## C15 YFe2 (Fd-3m)
revPBE results
net magnetic moment μ: 1.15 μ_B/atom
experiment: saturation moment per atom 0.97 μB

## CaGa2O4 (Pna21)
r2SCAN+D3 results
a-axis length: 10.308 Å
lattice constant b: 7.673 Å
c lattice constant: 9.093 Å
experiment: a = 10.189, b = 7.725, c = 9.032 Å (diffraction, on the paper's own axes)

## Ba2Cu3O4Cl2 (#139)
BEEF-vdW results
net magnetic moment μ: 0.07 μ_B/atom

## TiS3 (P21/m)
GGA-PBE results
V/N: 20.8 Å³/atom
experiment: volume 18.12 Å³/atom (293 K, diffraction)

## NdN (Fm-3m)
r2SCAN+D3 results
remark: 4f levels left out
calculated minimum direct band gap: 0.18 eV

## KAsSe2 (Cc), on the r2SCAN+rVV10 structure
DD-RSH-CAM with spin-orbit coupling results
calculated bandgap energy: 2.83 eV

## defect chalcopyrite zinc gallium sulfide
LAK results
calculated minimum direct band gap: 3.19 eV

## AlB2-type TaB2 (P6/mmm)
vdW-DF3-opt2 results
compressional wave velocity vp: 6.85 km/s
transverse sound velocity vt: 4.02 km/s
Debye temp.: 633 K
experiment: Debye temperature 545 K

## RhPb (#191)
r2SCAN+D3 results
a-axis length: 5.677 Å
c lattice constant: 4.436 Å
experiment: a = 5.678, c = 4.428 Å (CoSn type, X-ray diffraction)

## chalcopyrite zinc germanium diphosphide (#122), based on the r2SCAN crystal structure
r2SCAN with independent particles and HSE06's gap results
optical dielectric constant: 9.96
experiment: electronic permittivity 10.07 (chalcopyrite)

## sursassite Mn2Al3Si3O11(OH)3
r2SCAN0 results
bulk modulus B: 151 GPa

## brownmillerite Sr2Co2O5 (#46)
BLYP results
enthalpy of formation: -1.94 eV atom⁻¹

## iridium disulphide (IrS2) (#62)
revPBE results
a-axis length: 20.155 Å
lattice constant b: 3.622 Å
c lattice constant: 5.712 Å
experiment: a = 19.791, b = 3.567, c = 5.624 Å (diffraction, on the paper's own axes)

## Pd2In3 (#164)
revPBE+D3 results
enthalpy of formation: -0.43 eV atom⁻¹
experiment: formation enthalpy -285 kJ/mol (300 K, high-temperature direct drop calorimetry)

## Cs2AgF4 (#64)
DFT-LDA results
net magnetic moment μ: 0.00 μ_B/atom
experiment: saturation moment per atom 0.1143 μB (K2NiF4-type layered perovskite, powder, 5 K, field-magnetization scan)

## Tl2SeO4 (Pnma)
revPBE+D3 results
remark: D3 may have made this false
enthalpy of formation: -0.93 eV atom⁻¹
experiment: formation enthalpy -0.935 eV/atom (298 K)

## LuAu2 (#139)
PET-OMat (a learned potential that was trained on PBE), at its own relaxed structure and not DFT's results
V/N: 20.1 Å³/atom

## Os (P63/mmc)
vdW-DF2 results
compressional wave velocity vp: 5.41 km/s
transverse sound velocity vt: 3.19 km/s
Debye temp.: 424 K
experiment: longitudinal speed of sound 5750 m/s (polycrystal, 293 K), transverse speed of sound 3340 m/s, or 3.34 km/s (hcp), Debye temperature 500 K (compiled low-temperature limit)

## 3R-copper indium oxide
BLYP results
enthalpy of formation: -1.20 eV atom⁻¹

## CuHg(SeO3)2 (#14)
MS2 results
enthalpy of formation: -0.71 eV atom⁻¹

## schafarzikite (FeSb2O4)
HSE06 hybrid DFT results
V/N: 16.1 Å³/atom
experiment: volume 15.60 Å³/atom (diffraction)

## chalcopyrite CuGaTe2 (I-42d)
revTPSS results
V/N: 27.1 Å³/atom

## ThCr2Si2-type BaPd2As2
rVV10 results
enthalpy of formation: -0.73 eV atom⁻¹

## dicobalt silicate (Co2SiO4) (#62)
AM05 results
Co spin moment: 2.39 μ_B
experiment: ordered moment 3.3 μB (olivine, for Co, neutron diffraction)

## francisite (BiCu3O2(SeO3)2Cl)
HSEsol results
Cu spin moment: 0.74 μ_B

## SbSBr (Pnma), on the r2SCAN+rVV10 structure
G0W0 from r2SCAN results
calculated bandgap energy: 2.67 eV
experiment: band gap 2.2 eV

## cadmium selenochromite spinel, based on the r2SCAN crystal structure
mTASK results
calculated bandgap energy: 0.71 eV
experiment: optical gap 1.32 eV (spinel, 298 K, optical absorption edge)

## cubic cadmium difluoride
HSEsol results
highest Γ-point phonon frequency including LO-TO splitting: 395 cm^-1
LO phonon frequency at Γ: 395 cm^-1
experiment: zone-centre LO phonon 381 cm⁻¹ (fluorite, far-IR reflectance)

## BiSbTeSe2 (#160)
r2SCANh results
enthalpy of formation: -0.30 eV atom⁻¹

## CsSbSe2 (#14)
B3LYP results
calculated bandgap energy: 2.27 eV

## cubic silicon hexaboride
LAK results
enthalpy of formation: 0.58 eV atom⁻¹
experiment: SiB6 (phase not stated): formation enthalpy -122 kJ/mol

## Th3P4-type La3Se4
BLYP results
V/N: 28.8 Å³/atom
experiment: volume 26.56 Å³/atom (diffraction)